Simulation summary

Ag in Fm-3m by DFT (PBEsol) => C44 53.32 GPa; vs measured: C44 46.12 GPa (fcc, single crystal, 300 K)
PtNiGe in I-4m2 by PET-OMat-S (machine-learned potential) => C44 42.57 GPa, VRH Poisson's ratio 0.403
Sr2NF in R-3m by SevenNet-0 (machine-learned potential) => C44 21.29 GPa, VRH Poisson's ratio 0.296, polycrystalline longitudinal elastic wave velocity vl 4.512 km/s, transverse wave speed cT in a polycrystalline solid 2.429 km/s, Debye characteristic temperature from elastic data 300.6 K
Hf2SiN4 in I-42d by PET-MAD-S 1.6 (machine-learned potential) => C44 125.9 GPa, VRH Poisson's ratio 0.282, polycrystalline longitudinal elastic wave velocity vl 6.171 km/s, transverse wave speed cT in a polycrystalline solid 3.399 km/s, Debye characteristic temperature from elastic data 490.1 K
wurtzite AlP by PET-OMAD-S+D3(BJ) (machine-learned potential) => C44 33.14 GPa, VRH Poisson's ratio 0.297, theoretical Vickers hardness (Hv, empirical model) 6.097 GPa, polycrystalline longitudinal elastic wave velocity vl 7.620 km/s, transverse wave speed cT in a polycrystalline solid 4.093 km/s, Debye characteristic temperature from elastic data 501.6 K; vs measured: AlP (F-43m): microindentation hardness 5.5 GPa, Debye temperature 687 K (300 K)
AuCu3-type LuGa3 by DFT (PBEsol) => C44 46.44 GPa, VRH Poisson's ratio 0.259, polycrystalline longitudinal elastic wave velocity vl 3.956 km/s, transverse wave speed cT in a polycrystalline solid 2.257 km/s, Debye characteristic temperature from elastic data 286.1 K; vs measured: Debye temperature 187 K (single crystal, Grüneisen-Bloch fit to resistivity)
Zr5TiN6 in P-3m1 by SevenNet-l3i5 (machine-learned potential) => C44 149.1 GPa
InGa2P3 in P3m1 by GFN1-xTB (tight binding) => C44 31.11 GPa, VRH Poisson's ratio 0.289, theoretical Vickers hardness (Hv, empirical model) 5.260 GPa, polycrystalline longitudinal elastic wave velocity vl 5.356 km/s, transverse wave speed cT in a polycrystalline solid 2.916 km/s, Debye characteristic temperature from elastic data 338.3 K
rock-salt TiC by AM05 => C44 172.4 GPa, VRH Poisson's ratio 0.215, polycrystalline longitudinal elastic wave velocity vl 10.21 km/s, transverse wave speed cT in a polycrystalline solid 6.150 km/s, Debye characteristic temperature from elastic data 943.5 K; vs measured: C44 175 GPa (cubic, single crystal, 298 K), Poisson's ratio 0.19, longitudinal speed of sound 10.09 km/s (ceramic, 96% dense, pulse-echo ultrasonic), transverse speed of sound 6.1 km/s (ceramic, 96% dense, pulse-echo ultrasonic), Debye temperature 923 K
NbSi4C5 in I-4m2 by PET-OMat-S (machine-learned potential) => C44 45.90 GPa
Co2Ni3Si10 in I4/mmm by PET-OMat-S (machine-learned potential) => C44 62.99 GPa
TiRuC in P-62m by PET-MAD-S 1.6 (machine-learned potential) => C44 141.0 GPa